TiCo4Ge3 [I4/mmm]
functional: PBEsol
density: 8.742 g/cm³
mean distance to the nearest neighbour: 2.461 Å
lattice constant a: 4.079 Å
lattice constant c: 11.45 Å
mean distance from the Ge site to its 8 nearest neighbours: 2.488 Å

SnGeSi4 [P3m1], under uniaxial strain of +1.6% in the [0001] direction
functional: r2SCAN
mean transverse strain: -0.268 %

FePd3 [R-3m]
functional: optB88-vdW
magnetic moment: 1.04 μB per atom
experiment: FePd3 (Cu3Au type, Pm-3m): saturation moment per atom = 1 μB (approximate value)

Ti2GaN [R3m]
functional: PET-OMAD-S (machine-learned potential)
volume: 12.7 Å³ per atom

ZnCd2S2Se [Imm2]
functional: PET-MAD-S 1.6 (machine-learned potential)
formation energy: -0.84 eV per atom

Hf3FeAl4 [P4/mmm]
functional: PET-OMat-S (machine-learned potential)
remark: without LO-TO splitting
highest zone-center phonon: 380 cm⁻¹

SrHfO3 (strontium hafnate) [Cmcm], +3% isotropic strain within the (001) plane
functional: DD-r2SCANH+SOC
calculated band gap: 5.62 eV
experiment: unstrained SrHfO3 (cubic perovskite, Pm-3m): band gap = 6.1 eV

ScCdPd4 [F-43m]
functional: PBEsol
bulk modulus: 153 GPa

CsNdO2 [R-3m], under 2 GPa
functional: SevenNet-0+D3(BJ) (machine-learned potential)
volume: 19.6 Å³ per atom
experiment: CsNdO2 (P63/mmc) at ambient pressure: volume = 20.03 Å³/atom (diffraction)

HfCuZn2 [F-43m]
functional: HSE06
density of states within about 0.2 eV of the Fermi level: 0.274 states/eV per atom
mean Fermi velocity: 8.682 10⁵ m/s
shear modulus (Hill average): 44.26 GPa
Young's modulus (Hill average): 117.8 GPa
elastic constant C11: 148.7 GPa
elastic constant C12: 99.83 GPa

Ti2PdSi2 [Immm]
functional: RPA@r2SCAN
formation energy: -0.70 eV per atom

Cs2TeBr6 (cesium tellurium bromide) [I4/mmm]
functional: PBEsol
calculated band gap: 1.91 eV
experiment: Cs2TeBr6 (Fm-3m): optical gap = 2.68 eV (powder, UV-visible absorption)

RbLiCdF6 [P312]
functional: PET-MAD-S 1.6 (machine-learned potential)
shear modulus (Hill average): 11.41 GPa
Young's modulus (Hill average): 29.70 GPa
elastic constant C11: 41.88 GPa
elastic constant C12: 19.95 GPa
elastic constant C13: 15.54 GPa
elastic constant C33: 39.78 GPa

Na2YBiO4 [P2/m], under 2.5 GPa
functional: HSE06
volume: 14.0 Å³ per atom

Ba3MgTe4 [Pm-3m]
functional: PET-OMAD-S (machine-learned potential)
volume: 38.9 Å³ per atom

IrGe2 [Fm-3m]
functional: HSE06
density of states within about 0.2 eV of the Fermi level: 0.368 states/eV per atom
mean Fermi velocity: 8.253 10⁵ m/s
shear modulus (Hill average): 21.56 GPa
Young's modulus (Hill average): 61.92 GPa
elastic constant C11: 188.0 GPa
elastic constant C12: 148.3 GPa

LaYRuPd [F-43m]
functional: r2SCAN
remark: doubtful
electron-phonon coupling constant λ: 0.315

Nb3Al3Si2C4 [P-3m1]
functional: mBEEF
density of states within about 0.4 eV of the Fermi level: 0.302 states/eV per atom

Cu2HgPbSe4 [I-42m]
functional: PBEsol
density of states within about 0.2 eV of the Fermi level: 0.295 states/eV per atom

Ba2CaZnO4 [Cmmm]
functional: r2SCAN+D4
mean electronic relative permittivity: 4.215
long-wavelength refractive index (mean over directions): 2.053

HfNbMn2 [P4/mmm]
functional: vdW-DF
formation energy: -0.17 eV per atom

SnSi3 [P-4m2], at 1 GPa
functional: PBEsol
remark: without LO-TO splitting
highest zone-center phonon: 463 cm⁻¹

Mg2BeN2 [I4/mmm]
functional: LDA
calculated band gap: 1.10 eV

ScHf3O2S2 [P3m1]
functional: r2SCAN+SOC
density of states within about 0.2 eV of the Fermi level: 0.559 states/eV per atom